orthorhombic ZnCu2GeS2Se2 (010) (Pmn21), 13.2 Å thick film | HSE12s | theoretical band gap: 1.98 eV [measured: ZnCu2GeS2Se2 (alloy, I-4): band gap = 1.69 eV (film, external quantum efficiency edge)]
monoclinic NiIrSe4 (C2/m) | HSEsol | theoretical band gap: 0.00 eV
NiTi2, (101) surface slab, film thickness ~14 Å, {310}-oriented with respect to the parent cubic axes, Nb in place of the outermost Ti | PBEsol | theoretical band gap: 0.00 eV
tetragonal Hg2CdTe3 (100) (I-4m2), 9.2 Å thick film | HSE06 | theoretical band gap: 1.48 eV
trigonal NbZnF6 (11-20) (P312), 7.5 Å thick film | HSEsol | theoretical band gap: 0.00 eV
monoclinic SnTiS4 (P21/c) | HISS (remark: doubtful) | theoretical band gap: 0.37 eV
tetragonal Ga2Zr8BC (P422) | r²SCAN | theoretical band gap: 0.00 eV
Y6CSe5 (C2/m) | HSE06 | theoretical band gap: 0.00 eV
β-diniobium carbide (10-10) (P-31m), 15.6 Å thick film | HSE06 | theoretical band gap: 0.00 eV [measured: bulk NbC0.5 (alloy, orthorhombic): band gap = 0 eV (a metal, no gap)]
tetragonal MnMoTa2 (110) (P4/mmm), 4.4 Å thick film | HSEsol | theoretical band gap: 0.00 eV
V2TaNb2C5 (C2/m) | HSE06 | theoretical band gap: 0.00 eV
cristobalite-type germanium dioxide (P41212) | r²SCAN | theoretical band gap: 4.20 eV [measured: GeO2 (rutile, P42/mnm): band gap = 4.6 eV]
rhombohedral PdPt2Ge4 (11-20) (R-3m), 7.9 Å thick film | HSE06 | theoretical band gap: 0.00 eV
tetragonal CuSr2 (101) (I4/mcm), 12.9 Å thick film | HSE06 | theoretical band gap: 0.00 eV
monoclinic Ga2Ag7Au2 (110) (C2/m), 9.3 Å thick film | HISS | theoretical band gap: 0.00 eV
orthorhombic Hf2ScCaN4 (110) (Imma), 11.4 Å thick film | HISS | theoretical band gap: 0.00 eV
orthorhombic Zn4La (110) (Cmcm), 21.3 Å thick film | HSE06 | theoretical band gap: 0.00 eV
rhombohedral In4Ag2PdLa (10-10) (R-3m), 6.7 Å thick film | r2SCAN+SOC | theoretical band gap: 0.00 eV
monoclinic Ga3Tl3Se4Te2 (Cm) | HSE06+D3(BJ) | theoretical band gap: 0.26 eV
orthorhombic Pb2SeTe (Pmn21) | HISS | theoretical band gap: 1.04 eV [measured: PbSe0.5Te0.5 (alloy, Fm-3m): band gap = 0.3 eV (300 K, optical gap)]
monoclinic Ta2Ba2O7 (110) (C2/m), 12.4 Å thick film | LDA | theoretical band gap: 3.81 eV
Sc2Cu2Sn (P4/mbm) | N12 | theoretical band gap: 0.00 eV
Pt3Se4Te2 (Cm) | HISS+SOC | theoretical band gap: 0.00 eV
PbFCl-type BaFI (100), 9.2 Å thick film | HSE06 | theoretical band gap: 4.58 eV
GaSe (Fm-3m) | rSCAN | theoretical band gap: 0.00 eV [measured: GaSe (P-6m2): band gap = 1.94 eV (band-edge photoluminescence peak)]
VCd3Ga3 (R-3m) | HSEsol | theoretical band gap: 0.00 eV
orthorhombic Y3CTe (Cmcm) | HISS | theoretical band gap: 0.00 eV
Sb2Te3 (C2/m) | r2SCAN+D4 | theoretical band gap: 0.29 eV [measured: Sb2Te3 (R-3m): band gap = 0.3 eV (300 K)]
tetragonal NpOI (P4/nmm), two-dimensional crystal, layer count 1 | rVV10+SOC (remark: doubtful) | theoretical band gap: 0.00 eV
monoclinic UNa2S3 (010) (C2/m), 5.9 Å thick film | HSE06 | theoretical band gap: 2.25 eV
tetragonal Ni4Co4Mn (100) (I4/mmm), 11.1 Å thick film | PBEsol | theoretical band gap: 0.00 eV
orthorhombic Co2NbScSb2 (Pmn21) | evGW0@PBEsol | theoretical band gap: 1.10 eV